Calculated properties

According to GFN1-xTB (tight binding), ordered GaP0.25As0.75 (Pmm2) (lattice fixed to that of Al4PAs3) has a lowest optical phonon at the zone centre (negative if imaginary) of 45.81 cm⁻¹.
According to DFT (PBE), NiAs-type manganese selenide (+0.5% [1-100] uniaxial strain) has a lowest optical phonon at the zone centre (negative if imaginary) of 77.35 cm⁻¹.
According to rigid-ion Morse (force field), Sn2GeSiO8 (Cmmm) has a lowest optical phonon at the zone centre (negative if imaginary) of 54.20 cm⁻¹.
When GeO2 (P42/mnm) is measured, the electronic permittivity is 4.1 (in the basal plane). When GeO2 (hexagonal, P3121) is measured, the size of the birefringence is 0.04. When GeO2 (phase not stated) is measured, the refractive index is 1.708 (at 589 nm, cation coordination 4, mean if anisotropic). According to DFT (PBEsol), beta-quartz germanium dioxide has a lowest optical phonon at the zone centre (negative if imaginary) of -110.9 cm⁻¹, a mean electronic relative permittivity of 2.776, a long-wavelength refractive index (mean over directions) of 1.666 and a birefringence (extraordinary less ordinary index) of 0.011.